DFT results

[DFT-PBE] Co5Ga3Al2 in R-3m: electronic density of states at the Fermi level N(EF) = 0.565 states/eV per atom
[DFT-PBEsol] Ga2Al3As3Sb2 in R3m: a-axis lattice constant = 4.152 Å, lattice parameter c = 50.93 Å, mass per unit volume = 4.511 g/cm3, mean distance to the closest neighbouring atom = 2.509 Å, smallest first-neighbour distance of arsenic = 2.457 Å, largest As–ligand distance in the first coordination shell = 2.516 Å
[DFT-r2SCAN] Cd2ZnO3 in Imm2: volume = 14.6 Å³ per atom
[DFT-PBE] KCaWNbO6 in F-43m: heat of formation = -2.47 eV/atom
[DFT-PBE] CuF2, sheet, +1.2% biaxial strain in its plane: total magnetic moment per atom = 0.33 Bohr magnetons per atom
[GLLB-SC] Ga5AlP6 in P3m1, applied [0001]–[1-100] shear of +6.75%: calculated minimum direct band gap = 2.410 eV
[DFT-r2SCAN] chalcopyrite CuGaSe2 in I-42d, at 3 GPa (remark: without LO-TO splitting): maximum zone-center phonon frequency (no LO-TO splitting) = 260 cm-1 [measured: CuGaSe2 (I-42d) at ambient pressure: highest zone-centre phonon = 257 cm⁻¹ (polarised infrared reflectivity)]
[DFT-PBEsol] PtAgCu2 in P2/m: smallest first-neighbour distance of platinum = 2.642 Å, largest Pt–ligand distance in the first coordination shell = 2.764 Å
[DFT (LDA)] BaSrHf2O6 in Fm-3m: lowest zone-center optical phonon frequency (negative if imaginary) = -140.5 cm-1
[DFT-PBE] Sr2RuNbO6 in I4/m, -1% uniaxial strain along [110]: total magnetic moment per atom = 0.10 Bohr magnetons per atom
[DFT-PBE] WSiC2 in P3m1: heat of formation = 0.18 eV/atom
[DFT-PBE] rhombohedral Sb (remark: doubtful): near-Fermi-level density of states (DOS, window half-width ≈ 0.4 eV) = 0.174 states/eV per atom
[PBE+D3(BJ)] Nb2Re2Se7Te in Pm: near-Fermi-level density of states (DOS, window half-width ≈ 0.4 eV) = 0.524 states/eV per atom
[r2SCAN+rVV10] Zn2NCl in R3m, +2% biaxial strain in (0001), no Poisson relaxation: calculated Eg = 0.33 eV [measured: unstrained Zn2NCl (Pna21): band gap = 3.21 eV]
[RPBE] NaSH in Pbcm: calculated minimum direct band gap = 3.045 eV
[DFT-r2SCAN] Na2Li2V5O12 in P-3: largest atomic spin magnetic moment = 1.650 μ_B